Co2NiSn (P4/mmm) by MACE-MPA-0 (machine-learned potential) (remark: doubtful: it relaxed to a cell whose proportions differ from the given one's by over 8%) -> elastic constant C44 107.7 GPa, Poisson's ratio (Hill average) 0.315, longitudinal speed of sound in a polycrystal 5.379 km/s, transverse speed of sound in a polycrystal 2.799 km/s, elastic Debye temperature 397.1 K
SnFeY (#129), lattice parameters set to YFeGe values by DFT (LDA) -> net magnetic moment 0.12 μB/atom
MgCdSn2O4 (Pmm2) by r2SCAN+rVV10 (remark: doubtful: it includes the strain energy of another functional's geometry) -> formation energy -1.62 eV/atom
Co3Cr2 (#139) by SevenNet-l3i5 (machine-learned potential) -> elastic constant C44 139.6 GPa, Poisson's ratio (Hill average) 0.354, longitudinal speed of sound in a polycrystal 6.687 km/s, transverse speed of sound in a polycrystal 3.176 km/s, elastic Debye temperature 482.3 K
Ni4Ru3Al (Pmmm), +1.5% biaxial strain in the (001) plane by DFT-r2SCAN -> volume 12.1 Å³/atom
Mn2WB4 (#71), under biaxial strain of +1.5% in the (010) plane by DFT-PBEsol -> longest distance from W to its first shell of neighbours 2.447 Å, strain normal to the (010) plane -1.038 %
C10H7N3 (#2) by r2SCAN+rVV10 -> volume 10.0 Å³/atom; vs experimental value: volume 10.56 Å³/atom (293 K, diffraction)
OsBaGeO6 (#149) by DFT-r2SCAN (remark: doubtful) -> mean distance from the Os site to its 6 nearest neighbours 1.921 Å
SrHOF (#186), +4.5% [1-100]/[11-20] shear strain by HSE06+BSE -> binding energy of the lowest direct exciton 1.220 eV, energy of the lowest bright exciton 5.374 eV, refractive index at 589 nm with excitons 1.655
Cs2SiF6 (Fm-3m) by BLYP -> calculated smallest direct gap 7.062 eV
TiRbPO5 (#33), pressure: 10 GPa by DFT-r2SCAN (remark: doubtful) -> mean electron effective mass 2.14 m_e
BNH5Br (#36) by r2SCAN+D3(BJ) -> median energy of the optical transitions 10.03 eV